DFT results

| formula | space group | system | observed | method | remark | WF [eV] |
|---|---|---|---|---|---|---|
| CuSnO2 | P4mm | sheet, 3 layers | - | PBE+D3(BJ) | doubtful | 5.2 |
| VOCl | - | Se substituting for Cl in a sheet, 12.5% Se | - | LDA | - | 5.1 |
| 3R-NbSe2 | R3m, no. 160 | 2D sheet, layer number N = 1 | NbSe2 (P63/mmc): work function 5.9 eV | LDA | - | 5.8 |
| ScTeI | - | antimony incorporated on the tellurium sublattice in a sheet, with 25% antimony | - | WC | doubtful | 5.5 |
| orthorhombic LaAg2 | Imma, no. 74 | (1 1 0)-oriented surface, 10.0-Å-thick slab | - | PBE | - | 3.3 |
| Au3Cu | Pm-3m | (111) surface, 4.6 Å film | - | PBE | doubtful: the k-mesh, or the interpolation on it, may be too coarse | 5.2 |
| Ta2BP | - | (11-20) film, about 8 Å thick (on the ordered crystal's own axes) | - | r2SCAN+SOC | - | 4.4 |
| tetragonal TiWRu2 | P4/mmm, no. 123 | (1 1 0)-oriented surface, 8.4-Å-thick slab | - | r2SCAN | - | 4.7 |
| rhombohedral MgZrSb2 | R-3m, no. 166 | (11-20)-oriented surface, 6.0-Å-thick slab | - | PBE | - | 4.2 |
| tetragonal NbO2 | I4_1/a, no. 88 | (1 1 0)-oriented surface, 10.3-Å-thick slab | - | PBE | - | 3.8 |
| rock-salt TaC | - | (0 0 1)-oriented surface, 4.5-Å-thick slab | work function 4.3 eV ((001) face, experiment quoted from Aizawa) | LDA | - | 3.5 |
| orthorhombic WGeSi | Cmcm, no. 63 | (0 1 0)-oriented surface, 12.1-Å-thick slab | - | PW91 | doubtful | 4.2 |